DFT results

## MgHgS2 (P-4m2), -3% uniaxial strain along [100], other dimensions held
DFT-PBEsol results
remark: without LO-TO splitting
highest Γ-point phonon frequency: 366 1/cm

## Ni-Ag compound NiAg<sub>3</sub> (No. 139)
DFT-PBEsol results
ab-plane ρ × λ: 10.55 10⁻¹⁶ Ω m²
ρ × λ parallel to the c axis: 9.323 10⁻¹⁶ Ω m²

## cadmium mercury magnesium telluride CdHg<sub>2</sub>Mg<sub>2</sub>Te<sub>5</sub> (No. 160)
DFT-r2SCAN results
remark: without LO-TO splitting
highest Γ-point phonon frequency: 267 1/cm

## D022 TaAl3 (I4/mmm)
DFT-PBEsol results
N(E) within ~0.4 eV of E<sub>F</sub>: 0.189 states/eV per atom

## Sr-Mg-In-Zn compound SrMg<sub>2</sub>InZn (No. 107), at the lattice parameters of SrMg<sub>2</sub>InSn
DFT-HSE06 results
computed band gap E<sub>g</sub>: 0.0 eV

## Dy-Ti-Co compound DyTi<sub>2</sub>Co<sub>2</sub> (No. 139), +0.75% [100] uniaxial strain
DFT-PBEsol results
atomic volume: 16 A^3/atom

## silver lithium gallium fluoride Ag<sub>2</sub>LiGaF<sub>6</sub> (No. 225), at the lattice parameters of K<sub>2</sub>LiGaF<sub>6</sub>
DFT-r2SCAN results
lowest zone-center optical phonon frequency (negative if imaginary): -98.63 1/cm
mean clamped-ion dielectric constant: 2.635
isotropically averaged refractive index n(λ → ∞): 1.623
extraordinary minus ordinary refractive index: 0.000

## tetragonal Hg₄SSeTe₂ (P4̄2m)
PET-OMAD-S (machine-learned potential) results
ΔE<sub>f</sub>: -0.1 eV/atom

## calcium mercury antimonide CaHg<sub>2</sub>Sb<sub>2</sub> (No. 164)
DFT (LDA) results
remark: without LO-TO splitting
highest Γ-point phonon frequency: 149 1/cm

## epsilon-SnAg<sub>3</sub>, biaxially strained by +1% in the (001) plane
DFT-r2SCAN results
cell length a: 4.869 Å
length of lattice vector b: 6.065 Å
lattice parameter c: 5.143 Å
mass density: 9.671 g cm⁻³
mean nearest-neighbour (NN) spacing: 2.947 Å
minimum first-shell coordination distance d<sub>min</sub> of Ag: 2.945 Å
expt.: SnAg3 (Pmmn): a = 4.78, b = 5.968, c = 5.184 Å (diffraction, on the paper's own axes); unstrained SnAg3 (Cu3Ti type (oP8), Pmmn): density 9.93 g/cm³

## lithium gold hydride LiAuH<sub>2</sub> (No. 166)
mBJ results
computed band gap E<sub>g</sub>: 1.2 eV

## Ti-V-Ni compound Ti<sub>2</sub>VNi (No. 123)
DFT-HSE06 results
N(E) within ~0.2 eV of E<sub>F</sub>: 0.785 states/eV per atom
mean Fermi speed: 4.208 10⁵ m/s
elastic tensor component C<sub>11</sub>: 144.6 GPa
elastic tensor component C<sub>12</sub>: 235.8 GPa
elastic tensor component C<sub>13</sub>: 122.2 GPa
elastic tensor component C<sub>33</sub>: 232.5 GPa

## BaSr2Mg2As4 (C2/m)
PET-OMat-S (machine-learned potential) results
transverse sound velocity v<sub>t</sub> of the polycrystalline aggregate: 2.380 km s⁻¹
Debye temperature derived from elastic moduli: 258.4 K

## SrIn2O4 (Pnma), +1.6% biaxial strain in the (001) plane
DFT-r2SCAN results
atomic volume: 14 A^3/atom
expt.: unstrained SrIn2O4 (Pnma): volume 13.10 Å³/atom (diffraction)

## BaLuO6I (P312), +1% biaxial strain in the (0001) plane
DFT-HSE06 results
remark: without LO-TO splitting
highest Γ-point phonon frequency: 714 1/cm

## InB3P3As (P3m1)
optB88-vdW results
N(E) within ~0.2 eV of E<sub>F</sub>: 0.207 states/eV per atom